Calculated properties

At the HSE12s level, Mg3Sr2BaO6 (space group No. 5) (shear strain of +1.5% between the [100] and [010] directions) shows an average electron effective mass of 0.43 m0.

According to optB88-vdW, AlCu2Pt3 (space group No. 65) has an E_form of -0.54 eV per atom.

At the SCAN level, Pt6Zr2B (space group No. 225) (remark: doubtful: it includes the strain energy of another functional's geometry) shows an E_form of -0.89 eV per atom.

According to SevenNet-l3i5 (machine-learned potential), Rh6FeTa (space group No. 123) (remark: without LO-TO splitting) has a highest phonon wavenumber at q = 0 (without LO–TO splitting) of 209 cm⁻¹.

At the DFT (r2SCAN) level, B2PN (space group No. 122) shows a directional harmonic mean hole mass ⟨1/mh*⟩⁻¹ of 0.817 m0, a Voigt–Reuss–Hill shear modulus of 236.3 GPa, a VRH Young's modulus of 535.5 GPa, a single-crystal elastic constant C11 of 511.6 GPa and a single-crystal elastic constant C12 of 110.6 GPa.

According to DFT-PBEsol, Au5Cr3 (space group No. 65) (2 GPa) (remark: not the ground state) has an electronic DOS in a window of about ±0.2 eV centered on the Fermi energy of 0.821 states/eV per atom, a degree of spin polarisation around EF of 43.45 % and a maximum site-projected spin moment of 3.647 μ_B.

At the r2SCAN+D3(BJ) level, C14H8N2Se3 (space group No. 29) (8 GPa) (remark: doubtful: the cell isn't fully relaxed) shows a calculated direct band gap of 1.238 eV.

According to DFT (r2SCAN), Ru2ZrN (space group No. 129) (at the lattice parameters of ZrNb2N) has an electronic DOS in a window of about ±0.2 eV centered on the Fermi energy of 0.785 states/eV per atom, a degree of spin polarisation around EF of -23.95 % and a maximum site-projected spin moment of 0.996 μ_B.

According to DFT (LDA), PdS6Br2 (space group No. 2) (+1% axial strain in the [001] direction) has a directional harmonic mean hole mass ⟨1/mh*⟩⁻¹ of 1.332 m0.

At the LDA+U level, CeHI2 (space group No. 160) shows a net magnetic moment μ of 0.25 μB per atom.

According to DFT-PBEsol, NiBa3O4 (space group No. 167) (+2% axial strain in the [0001] direction) has a maximum site-projected spin moment of 1.243 μ_B, an E(ε) − E(0) of 1.626 meV atom⁻¹ and a uniaxial stress (+ tensile, − compressive) of 1.596 GPa.

According to DFT (r2SCAN), Sn2PbSrO6 (space group No. 132) has a directional harmonic mean hole mass ⟨1/mh*⟩⁻¹ of 1.096 m0 and a relative energy vs. I-42m ordering of 1.387 meV atom⁻¹.

At the EAM (force field) level, Cu3Pt2Co2 (space group No. 12) shows a Voigt–Reuss–Hill shear modulus of 50.61 GPa, a VRH Young's modulus of 138.1 GPa, a Poisson's ratio (Voigt–Reuss–Hill average) of 0.364, a longitudinal acoustic velocity (polycrystalline average) of 4.154 km/s, a polycrystalline transverse sound velocity of 1.921 km/s and a Debye temperature derived from elastic moduli of 280.7 K.

At the DFT-PBEsol level, MgCsP (space group No. 129) shows a volume per atom of 28.2 Å^3/atom.

At the DFT (r2SCAN) level, In2Rh (space group No. 69) shows a polycrystalline transverse sound velocity of 2.202 km/s and a Debye temperature derived from elastic moduli of 265.7 K.

When InSc3N (Pm-3m) at ambient pressure is measured, the volume is 17.60 Å³/atom (diffraction). According to r2SCAN-L, antiperovskite InSc3N (space group No. 221) (4.5 GPa) has a volume per atom of 17.0 Å^3/atom.

At the DFT-PBEsol level, PtPdFe2Te8 (space group No. 12) (+2% equibiaxial strain in (001), other strain components zero) (remark: doubtful) shows a nearest-neighbor distance averaged over all atoms of 2.590 Å and a shortest Te nearest-neighbour distance of 2.551 Å.

According to TM, Cd5SSeTe3 (space group No. 160) (ordering with R3m symmetry, 7% of pairs unlike) (remark: doubtful: it includes the strain energy of another functional's geometry) has an E_form of -0.39 eV per atom.

According to SevenNet-l3i5 (machine-learned potential), AlNi2Li (space group No. 123) has a compression modulus of 155 GPa.

At the hybrid DFT (HSE06) level, Co2Ti5 (space group No. 15) (5 GPa) shows a calculated energy gap of 0.00 eV.

At the SCAN+rVV10 level, TlNbF8 (space group Amm2) shows a median energy of optical transitions of 9.036 eV.

At the r2SCAN+D3(BJ) level, InB7P6As2 (space group No. 156) shows a volume per atom of 13.5 Å^3/atom.

At the PET-MAD-S 1.6 (machine-learned potential) level, Ge2SnTe4 (space group No. 12) shows a Voigt–Reuss–Hill shear modulus of 16.63 GPa, a VRH Young's modulus of 42.30 GPa, a Poisson's ratio (Voigt–Reuss–Hill average) of 0.272, a longitudinal acoustic velocity (polycrystalline average) of 2.973 km/s, a polycrystalline transverse sound velocity of 1.663 km/s and a Debye temperature derived from elastic moduli of 176.3 K.

According to MS-PBEl, MoZrN2 (space group P-6m2) has a volume per atom of 11.0 Å^3/atom.